At the LDA level, RbMg4P2As (P4/mmm) (+2.4% uniaxial strain along [100]) shows a mean atomic volume of 24.0 Å3/atom.
According to optPBE-vdW, NbRu2In (I4/mmm) has a mean atomic volume of 16.3 Å3/atom.
At the PBEsol level, ZnInAsTe (R3m) shows a mean atomic volume of 28.1 Å3/atom.
At the HSE06 level, Sc2ZrGa (P4/mmm) shows a mean atomic volume of 21.4 Å3/atom.
At the rVV10 level, AsBi5 (Cm) shows a mean atomic volume of 35.5 Å3/atom.
At the MACE-MPA-0 (machine-learned potential) level, VMo2S4 (C2/m) (remark: not the ground state) shows a mean atomic volume of 16.0 Å3/atom. When VMo2S4 (C2/m) is measured, the volume is 16.03 Å³/atom (diffraction).
According to r2SCAN, BaHSI (P63mc) has a mean atomic volume of 34.1 Å3/atom.
At the r2SCAN level, LuInV2O8 (I-4) shows a mean atomic volume of 11.1 Å3/atom.